Task: estimate the PBE result for WVO$_{4}$ (No. 10).
Answer: atomic volume 10.8 A^3/atom

Task: estimate the LDA result for NbMo$_{3}$ (No. 65).
Answer: atomic volume 15.5 A^3/atom

In experiments on GeO2 (P42/mnm), the volume is 9.23 Å³/atom (diffraction).
Task: estimate the MACE-MPA-0 (machine-learned potential) result for GeO$_{2}$ (No. 15).
Answer: atomic volume 17.0 A^3/atom

Q: What does PET-MAD-S 1.6 (machine-learned potential) give for InGaAl₂N₄ (P3m1) (uniaxial strain ∥ [0001]: +2%)?
A: The atomic volume is 12.0 A^3/atom.

Q: What does PET-OMat-S (machine-learned potential) give for In$_{2}$ScAlN$_{4}$ (No. 8) (+2% uniaxial strain parallel to [100])?
A: The atomic volume is 14.3 A^3/atom.

Q: What does PBEsol give for Ba$_{2}$Hf$_{2}$P$_{3}$Br$_{3}$ (No. 187)?
A: The atomic volume is 26.3 A^3/atom.

Task: estimate the PBEsol result for PtCuAl (F-43m).
Answer: atomic volume 15.3 A^3/atom

Q: What does PBE+D3(BJ) give for Bi$_{2}$Sb$_{4}$Se$_{2}$Te$_{7}$ (No. 12) (+2.4% uniaxial strain parallel to [010])?
A: The atomic volume is 31.1 A^3/atom.

Task: estimate the PET-OMAD-S+D3(BJ) (machine-learned potential) result for CdHgBr$_{2}$I$_{2}$ (No. 25).
Answer: atomic volume 33.4 A^3/atom

Experimentally, InBi (P4/nmm) has a volume of 29.88 Å³/atom (diffraction).
Task: estimate the TPSS result for InBi (P4/mmm).
Answer: atomic volume 29.4 A^3/atom

Q: What does PET-OMat-S (machine-learned potential) give for SnSi$_{3}$C$_{2}$Ge$_{2}$ (No. 8)?
A: The atomic volume is 17.0 A^3/atom.

Task: estimate the PBEsol result for the strontium hafnium niobium oxide Sr₂HfNbO₆ (No. 123) (external pressure of 5 GPa).
Answer: atomic volume 13.0 A^3/atom